Computed values

With PET-OMat-S (machine-learned potential), we obtain for ZrTiMn4 [F-43m] a V/N of 13.5 Å3/atom. With HSE06, we obtain for trigonal barium disilicide [P-3m1] (pressure: 6 GPa) a V/N of 23.2 Å3/atom. In experiments on BaSi2 (P-3m1) at ambient pressure, the volume is 25.20 Å³/atom (diffraction).